r2SCAN+D3(BJ) predicts that monoclinic ordered WS0.5Se1.5 in C2/m (strained +3% in shear between [010] and [100]) has a mean distance to the nearest neighbour of 2.466 Å, a shortest distance from W to its first shell of neighbours of 2.405 Å and a longest distance from W to its first shell of neighbours of 2.536 Å.
PBE+U gives orthorhombic K2MnCrF7 in Imma a formation energy of -3.11 eV/atom.
DFT (PBE) gives MnPt4 in I4/mmm a formation energy of -0.18 eV/atom.
PET-OMat-S (machine-learned potential) predicts that cubic Sr2TiFeO6 in Fm-3m (+3% uniaxial strain parallel to [110]) has an energy relative to the unstrained cell of 6.705 meV/atom and a uniaxial stress, positive in tension of 5.997 GPa.
WC gives rhombohedral MgMn4S6 in R-3 ((0001) biaxial strain, ε = -2.4%) a net magnetic moment of 0.03 μB/atom.
DFT (PBE) gives WVSeTe3 in P3m1 (on the lattice of WMoSeTe3) a largest spin moment on one atom of 0.822 μB.
DFT (r2SCAN) gives trigonal Co4Ta2O9 in P-3c1 a largest spin moment on one atom of 2.690 μB. As measured, it has an ordered moment of 2.04 μB (single crystal, for Co, single-crystal neutron diffraction at 15 K).
HSE06@PBE gives trigonal ordered Ga0.5Al0.5N in P3m1 a calculated band gap of 3.83 eV.
DFT (PBEsol) gives rhombohedral HgPbSTe in R3m a formation energy of -0.22 eV/atom.
DFT (r2SCAN) predicts that trigonal NiCu7In4 in P-3m1 (under 12 GPa) has a change in volume of -7.725 %.
DFT-LDA gives trigonal ordered In0.5Sc0.5N in P3m1 a bulk modulus of 143 GPa.
DFT (PBEsol) gives LiAg in P3m1 a density of states within about 0.2 eV of the Fermi level of 0.341 states/eV per atom and a mean Fermi velocity of 9.559 10⁵ m/s.